Calculated properties

[HSE06@PBE] BeMoO₄ (space group #216): calculated E_gap = 5.79 eV
[PBEsol] rock-salt SrTe (space group #225), ε_biax = +3.6% in the (111) plane: calculated E_gap = 1.40 eV; vs measured: unstrained SrTe (Fm-3m): smallest direct gap = 3.6 eV (optical spectroscopy)